{"compound": "La2GaGe2", "space_group": "C2/m", "method": "r2SCAN+rVV10", "ρ_calc [g/cm³]": 6.56, "energy relative to competing phases [meV atom⁻¹]": 19, "cohesive energy [eV per atom]": 4.81, "N(EF) [per eV per atom]": 0.26}
{"compound": "CaY2BeO5", "space_group": "P21/c", "method": "r2SCAN+U ΔSCF, scaled to measurement", "predicted lowest Ce³⁺ 4f → 5d excitation energy [eV]": 3.05}
{"compound": "Y5Ru2", "space_group": "C2/c, #15", "measured": "formation enthalpy -191 kJ/mol (give or take 0.032, by direct-synthesis calorimetry)", "method": "r2SCAN meta-GGA", "formation energy [eV per atom]": -0.32}
{"compound": "silicon monoselenide (SiSe)", "space_group": "Pnma, #62", "method": "vdW-DF3-opt2", "average volume per atom [A^3/atom]": 21.3}
{"compound": "AgMg2InTe4", "space_group": "I-42m, #121", "system": "Co_In defect", "method": "the study of a defect (r2SCAN+rVV10, against HSE06's band edges)", "defect formation energy at mid-gap under the most favorable growth conditions [eV]": 0.87}
{"compound": "Mn2HfSe6", "space_group": "P-3m1", "method": "r2SCAN+rVV10", "modulus of rigidity [GPa]": 23, "Young's modulus (Y) [GPa]": 57}
{"compound": "Ca3Ti2O7", "space_group": "I4/mmm, #139", "measured": "Ca3Ti2O7 (Cmc21): formation enthalpy -4004 kJ/mol (298 K)", "method": "HSE06 hybrid DFT", "formation energy [eV per atom]": -3.19}
{"compound": "FeGa2Al6", "space_group": "P4/nbm, #125", "method": "r2SCAN meta-GGA", "√⟨v_F²⟩ [10⁵ m/s]": 4.38, "ωp,a [eV]": 3.86, "b-axis plasma energy ħω_p [eV]": 3.86, "plasma energy along the c direction [eV]": 2.31}